We ran HSE06 on Hf2TaCN (R3m) (on the lattice of Hf2ZrCN) and found that its calculated VBM–CBM gap is 0.00 eV.

When LiSrTlCl$_{6}$ (P312) is calculated with HSE06, the calculated VBM–CBM gap is 3.15 eV.

We ran HSE06 on VMoSi$_{2}$ (Pmm2) (constrained to the TiMoSi$_{2}$ lattice) and found that its calculated VBM–CBM gap is 0.00 eV.

When SrHfIr2Al (I-4m2) is calculated with HSE06, the calculated VBM–CBM gap is 0.00 eV.

When Cs$_{2}$CaCd$_{2}$S$_{4}$ (C2/m) (uniaxially strained by +2.4% along [100]) is calculated with r²SCAN, the calculated VBM–CBM gap is 2.47 eV.

When ordered LaCuSb$_{0.5}$P$_{0.5}$ (P$\bar{6}$m2) is calculated with TM, the calculated VBM–CBM gap is 0.00 eV.

When AgCu4Sn (F-43m) is calculated with HSE06, the calculated VBM–CBM gap is 0.00 eV.

When Bi$_{4}$O$_{7}$ (P$\bar{1}$) ((001) plane strained biaxially by +1%) is calculated with HSE12+SOC, the calculated VBM–CBM gap is 2.47 eV. When unstrained Bi4O7 (P-1) is measured, the band gap is 1.89 eV (optical gap quoted from earlier work).

We ran GW (G0W0@r2SCAN) on GaHI (Immm) and found that its calculated VBM–CBM gap is 3.13 eV.

When Pt$_{5}$SnP (P4/mmm) is calculated with HSE06, the calculated VBM–CBM gap is 0.00 eV.

We ran HSEsol on Ga3N2As (P3m1) (-1% biaxial strain in the (10-10) plane) and found that its calculated VBM–CBM gap is 0.00 eV.

We ran HSE12s on TiSnS$_{2}$Te$_{2}$ (P3m1) (constrained to the ZrSnS$_{2}$Te$_{2}$ lattice) and found that its calculated VBM–CBM gap is 0.00 eV.

We ran DD-r2SCANH on MgMoN$_{2}$ (P6$_{3}$/mmc) (uniaxially strained by +1% along [0001]) and found that its calculated VBM–CBM gap is 1.35 eV.

When BiSbIn2O6 (Pmn21) (+1% uniaxial strain along [001]) is calculated with optB88-vdW, the calculated VBM–CBM gap is 1.88 eV.

When GaSiSb (P$\bar{3}$m1) is calculated with r2SCAN+SOC, the calculated VBM–CBM gap is 0.00 eV.

We ran HSE06 on Rh$_{2}$IrSb (I4/mmm) (constrained to the Rh$_{2}$CoSb lattice) and found that its calculated VBM–CBM gap is 0.00 eV.

We ran HISS on SrCa2F6 (P-31m) (+1.6% biaxial strain in the (0001) plane, other dimensions held) and found that its calculated VBM–CBM gap is 9.77 eV.

When GaAl2As3 (I-4m2) is calculated with GW (G0W0@r2SCAN), the calculated VBM–CBM gap is 2.02 eV.

We ran HSE06 on Cu$_{3}$Al$_{5}$ (P$\bar{6}$m2) (constrained to the Ag$_{3}$Al$_{5}$ lattice) and found that its calculated VBM–CBM gap is 0.00 eV.

When Li$_{3}$VTe$_{4}$ (P$\bar{4}$3m) is calculated with LMBJ, the calculated VBM–CBM gap is 1.40 eV.

We ran HSE06 on Ag$_{2}$HgSnS$_{4}$ (I$\bar{4}$2m) (uniaxially strained by -0.5% along [001]) and found that its calculated VBM–CBM gap is 1.00 eV. In experiments on unstrained Ag2HgSnS4 (orthorhombic), the band gap is 1.45 eV (77 K).

We ran HSE06 on Cs$_{4}$AuCuAs$_{2}$ (C2/m) (uniaxially strained by +0.75% along [100]) and found that its calculated VBM–CBM gap is 1.60 eV.

When In2AlGaP3As (Cm) (+0.5% biaxial strain in the (010) plane) is calculated with DD-r2SCANH, the calculated VBM–CBM gap is 1.82 eV.

When Ti$_{5}$Pd$_{3}$ (P4/mmm) is calculated with PBEsol, the calculated VBM–CBM gap is 0.00 eV.